Formula, Symmetry, System, Theory, Remark, Result, expt.
orthorhombic ZrTa4Mo, #38, -, MACE-MPA-0 (machine-learned potential), -, bulk elastic modulus 173 GPa, -
hexagonal Zr2SiC, #194, -, LAK, -, average DOS within approximately ±0.2 eV of the Fermi level 0.355 states/eV per atom, -
Pd12CoSn3, P4/mmm, -, MACE-MPA-0 (machine-learned potential), -, formation energy from the elements -0.36 eV atom⁻¹, -
orthorhombic HfZrNi2Au, #65, +1% biaxial strain parallel to (001), GGA-PBEsol, -, atomic volume 15.8 Å³/atom, -
C4N5S3, P-1, +1% biaxial strain in the (100) plane, rVV10, -, atomic volume 13.7 Å³/atom, "unstrained C4N5S3 (P-1): volume = 14.26 Å³/atom (293 K, diffraction)"
hexagonal CoIr3Ge2, #187, external pressure of 8 GPa, r²SCAN, -, atomic volume 13.3 Å³/atom, -
RbCrTe2O8, P-3, -, r²SCAN, -, net spin moment 0.25 μ_B/atom, -
orthorhombic WNi, #51, -, optB88-vdW, -, formation energy from the elements 0.02 eV atom⁻¹, -
tetragonal SrPd2SnP, #107, -2.4% biaxial strain parallel to (001), r²SCAN, -, calculated band gap Eg 0.00 eV, -
tetragonal Mg2GePbP4, #82, -, GGA-PBEsol, -, formation energy from the elements -0.19 eV atom⁻¹, -
orthorhombic Ta2CoAg, #25, -, GGA-PBEsol, -, net spin moment 0.07 μ_B/atom, -
Au2GeTe3, Imm2, -, PET-OMat-S (machine-learned potential), -, bulk elastic modulus 47 GPa, -
Sr2NiCuP2, P-6m2, -, PET-OMat-S (machine-learned potential), without LO-TO splitting, top zone-centre optical mode 286 cm⁻¹, -
trigonal Pb2Bi2S5, #164, "P-3m1 site ordering, fraction of unlike pairs = 0%", rev-vdW-DF2, -, formation energy from the elements -0.42 eV atom⁻¹, -
mitrofanovite Pt3Te4, R-3m, at 1 GPa, GGA-PBEsol, -, atomic volume 22.8 Å³/atom, Pt3Te4 (R-3m) at ambient pressure: volume = 23.21 Å³/atom (diffraction)
orthorhombic SrPb2Te3, #71, -, RPA@r²SCAN, doubtful: it includes the strain energy of another functional's geometry, formation energy from the elements -0.95 eV atom⁻¹, -
rhombohedral Ge3SeS5, #146, -, r²SCAN+D3(BJ), -, electron band mass 0.35 m0, -
HfTa3C2, C2/m, -, r²SCAN, -, mean distance d_avg of the 3 nearest atoms from the Hf site 2.244 Å, -
rhombohedral Zr2GaB, #166, +0.5% biaxial strain parallel to (11-20), HSE, -, atomic volume 17.8 Å³/atom, -
MgZrNi4, F-43m, -, HSEsol, -, calculated band gap Eg 0.00 eV, -
chalcopyrite CuGaTe2, #122, +1.5% [100] uniaxial strain, GGA-PBEsol, -, atomic volume 26.9 Å³/atom, -
HfNb3O8, R-3m, on the lattice of HfZr3O8, PBEsol+DMFT, -, largest long-lived d-shell local moment in the paramagnetic state 0.925 μB; largest instantaneous d-electron local moment 1.481 μB, -
trigonal CoAu2In2, #156, -, DFT-LDA, doubtful: it includes the strain energy of another functional's geometry, formation energy from the elements -0.04 eV atom⁻¹, -
tetragonal LaBiS, #129, -1.6% biaxial strain parallel to (001), GGA-PBEsol, -, calculated band gap Eg 0.00 eV, -